Calculated properties

1. cation-ordered wurtzite Zn3WN4: DD-r²SCANH with spin-orbit coupling computed E_g 4.2 eV; vs observed: band gap 4.0 eV (powder, diffuse reflectance)
2. orthorhombic CuPS (Pnma): HSE06 computed E_g 0.5 eV
3. tetragonal GaRuO4 (I41md): HSE06 computed E_g 1.5 eV
4. triclinic Hf24Mo8C32O (P1), no spin: r2SCAN computed E_g 0.0 eV
5. hexagonal LiTaO2 (P63/mmc): HSE06 computed E_g 2.7 eV
6. monoclinic Ca3PtAl8O16 (Cm): HSE06 computed E_g 3.6 eV
7. Cs8MnAu8I15Br8 (P1): HSE06 computed E_g 0.0 eV
8. orthorhombic K2CdTe2 (Ibam): r²SCAN+rVV10 computed E_g 2.3 eV
9. Zn2Ti3O8 (P4332): DD-r²SCANH with spin-orbit coupling computed E_g 5.0 eV
10. rhombohedral K4BeAs2 (R-3m): HSE06+D3 computed E_g 1.8 eV
11. HfZr5C5 (C2/m): r2SCAN computed E_g 0.0 eV
12. tetragonal Ag2BeSiSe4 (I-4): r2SCAN computed E_g 1.9 eV
13. orthorhombic SnO (Cmce): optB86b-vdW computed E_g 1.3 eV; vs observed: SnO (P4/nmm): band gap 0.7 eV
14. CuGa2AsTe2 (Cm): HSE06 computed E_g 1.0 eV
15. Zr3N2 (R-3c), no spin: r2SCAN computed E_g 0.0 eV
16. hexagonal YRh3 (P63/mmc): r2SCAN computed E_g 0.0 eV; vs observed: band gap 0 eV (CeNi3 type, a metal, no gap)